Calculated properties

compound & space group & case & method & remark & result & observed \\
\hline
SrAlSnH & P3m1 & - & LDA & doubtful: it includes the strain energy of another functional's geometry & formation energy -0.54 eV/atom & - \\
MgCd$_2$Te$_3$ & P3m1 & (11$\bar{2}$0) slab, slab thickness = 4.7 Å & r2SCAN+D4 & - & calculated smallest direct gap 2.624 eV & - \\
Na$_2$Li$_2$TeSe & R3m & neutral Na monovacancy (V$_\text{Na}$) (next to 6 Li, 3 Se and 1 Te), 24-site supercell, all Δμ = 0 relative to the elemental phases & PBE+D3(BJ) & doubtful: it includes the strain energy of another functional's geometry & formation energy 2.56 eV & - \\
KZnBi & P4/nmm & neutral Zn monovacancy (V$_\text{Zn}$), 24-atom host supercell & HSE06 & - & calculated gap between filled and empty levels 0.000 eV & - \\
Sn2ZrTiO6 & P4mm & - & PBEsol & - & density 5.819 g/cm³; mean distance to the nearest neighbour 1.995 Å; lattice constant a 5.544 Å; lattice constant c 4.388 Å; mean distance from Sn to its 8 nearest neighbours 2.622 Å & - \\
ilmenite-type MgSnO3 & R-3 & Al substituting for Sn, 12.5% Al & r2SCAN & - & lattice constant a 5.227 Å; lattice constant c 14.06 Å; mean distance from the doped site to its 6 nearest neighbours 1.943 Å; change in volume per atom -1.753 % & - \\
NdLaBr$_4$ & C2/m & freestanding sheet, 1 ML & PBE+D3(BJ) & - & calculated band gap 0.00 eV & - \\
Al$_5$InAs$_4$Sb$_2$ & C222 & - & SevenNet-l3i5 (machine-learned potential) & - & volume 26.9 Å³/atom & - \\
Sr$_2$TiSnO$_6$ & I4/m & (100) slab, slab thickness = 8.5 Å & PBEsol & doubtful: it includes the strain energy of another functional's geometry & surface energy 1.14 J/m2 & - \\
Ca2Au2Pb & P4/mbm & (100) surface, 4.0 Å film & PBEsol+D3(BJ) & doubtful & density of states within about 0.2 eV of the Fermi level 0.592 states/eV per atom & - \\
MgSb$_2$ & P2$_1$/m & (100) slab, slab thickness = 9.1 Å & PBEsol & - & mean distance to the nearest neighbour 2.888 Å; distance between the film's outermost nuclei 8.230 Å; shortest distance between two atoms 2.861 Å & - \\
Na$_3$SbS$_4$ & I$\bar{4}$3m & (001) slab, slab thickness = 17.8 Å & HSE06@PBE & - & calculated smallest direct gap 3.098 eV & - \\
LiGeTaO$_5$ & C2/c & - & PBEsol & - & lattice constant a 7.609 Å; lattice constant b 8.122 Å; lattice constant c 7.505 Å; density 5.608 g/cm³; mean distance to the nearest neighbour 1.829 Å; β of the conventional cell 119.6 ° & a = 7.589, b = 8.13, c = 7.509 Å (diffraction structure determination, on the paper's own axes) \\
Al$_3$GaAs$_3$Sb & Pm & - & r2SCAN & - & formation energy -0.48 eV/atom & - \\
InGaZnO$_4$ & R3m & (11$\bar{2}$0) slab, slab thickness = 6.7 Å & r2SCAN & - & electron affinity 4.40 eV & - \\
BiSbS$_3$ & - & freestanding sheet & LAK & doubtful: it includes the strain energy of another functional's geometry & formation energy -0.30 eV/atom & - \\
Cs$_2$YAgCl$_6$ & Fm$\bar{3}$m & Zn incorporated on the Ag sublattice (Zn$_\text{Ag}$), 1 of 4 replaced & LDA & doubtful: it includes the strain energy of another functional's geometry & substitution energy 0.65 eV & - \\
Al$_3$As$_2$Sb & Imm2 & (100) slab, slab thickness = 8.3 Å & LDA & doubtful: it includes the strain energy of another functional's geometry & surface energy 0.79 J/m2 & - \\
MoSSe & P$\bar{3}$m1 & freestanding sheet, thickness of 3 layers & optB88-vdW & doubtful & electron affinity 4.86 eV & - \\
LaB$_2$O$_4$Cl & P$\bar{1}$ & - & PBEsol+D3 & - & volume 13.0 Å³/atom & volume 13.53 Å³/atom (diffraction) \\
β-Ge$_3$N$_4$ & P6$_3$/m & neutral N monovacancy (V$_\text{N}$) (site 1 of 2), 28-atom host supercell & PBE & doubtful & net spin moment of the cell 0.406 μB; largest spin moment on one atom 0.050 μB & - \\
InGaAs2 & P3m1 & (11-20) surface, 8.3 Å film & PBEsol & - & surface energy 0.47 J/m2 & - \\
Zr$_3$TaAl$_2$C$_2$ & P3m1 & - & PBEsol & - & lattice constant a 3.226 Å; lattice constant c 14.35 Å & - \\
CuInSSe & Cc & (010) slab, slab thickness = 8.1 Å & revPBE+D3(BJ) & - & electron affinity 4.05 eV & - \\